Computed values

Crystal	Space group	Case	Method	Result	experiment
Cd₂MgSeTe₂	Imm2, orthorhombic	aluminum on the cadmium site (next to 2 Se and 2 Te), 1 of 10 replaced	r²SCAN	a 4.498 Å; cell parameter along the b axis 4.558 Å; lattice parameter c 18.86 Å; mean distance between the dopant and its 4 nearest neighbours 2.563 Å; ΔV/V (per-atom volumes) -0.161 %	-
alpha-YPS	-	-	HSE06	a 6.604 Å; cell parameter along the b axis 6.636 Å; lattice parameter c 12.04 Å	a = 6.587, b = 6.639, c = 12.032 Å (X-ray powder diffraction, on the paper's own axes)
MoN	P31c	Zr substituting for Mo (site 1 of 2), 1 in 16	PBEsol	a 5.705 Å; lattice parameter c 5.643 Å; mean distance between the dopant and its 6 nearest neighbours 2.222 Å; ΔV/V (per-atom volumes) 1.128 %	-
AlScY₂N₄	C2/m, monoclinic	strontium on the yttrium site, 1 of 8 replaced	r²SCAN	a 10.80 Å; cell parameter along the b axis 3.235 Å; lattice parameter c 5.835 Å; mean distance between the dopant and its 6 nearest neighbours 2.527 Å; ΔV/V (per-atom volumes) 2.831 %	-